According to PBE, GaSb has a cell parameter a of 6.211 Å, a density of 5.309 g cm⁻³, an average nearest-neighbor distance ⟨d_NN⟩ of 2.689 Å and an average nearest-neighbor distance around Sb (CN = 4) of 2.689 Å. Experiment gives GaSb (F-43m) a = 6.095 Å (298 K) and a density of 5.61 g/cm³ (cubic).
At the GW (G0W0@PBE) level, W₂SSe₃ (P3m1) shows a computed band-gap energy of 1.19 eV.
According to PET-OMat-S (machine-learned potential), HfNbSi2C4 (P3m1) (2 + 2 superlattice) has a formation energy from the elements of 0.05 eV atom⁻¹.
According to r²SCAN, Mg₂Cu₂SnSb (Pmn2₁) (2/2 superlattice) has an average DOS within approximately ±0.4 eV of the Fermi level of 0.249 states/eV per atom.
According to PBE, AlGaN2 (Pmn21) (4 + 4 superlattice) has a conduction-band effective mass of 0.23 m₀.
According to LDA, a sheet of NiSO (bilayer, 180° twist, O on top of Ni) (remark: doubtful) has a WF of 5.49 eV.
According to MACE-MPA-0 (machine-learned potential), CoNi₃Al₄Si₄ (P2₁/m) (4/4 superlattice) has a K_0 of 134 GPa.
According to r²SCAN, cubic perovskite CsCdBr₃ has a volume per atom of 34.1 Å3/atom. In experiments on it, the volume is 30.28 Å³/atom (diffraction).
According to PBE, ZrWN2 (P-3m1) (1 + 1 superlattice) has a computed band-gap energy of 0.00 eV.
According to PBE+D3(BJ), a sheet of Bi₂Se₂Te (bilayer, 180° twist, Se on top of Bi) has a computed E_g (direct) of 0.798 eV.
At the PBE level, La2MnCoGe2 (P-4m2) (remark: doubtful) shows a magnetic moment per atom of 0.23 μB per atom.
At the PBE+D3(BJ) level, NbSTe (R3m) shows a volume per atom of 21.7 Å3/atom.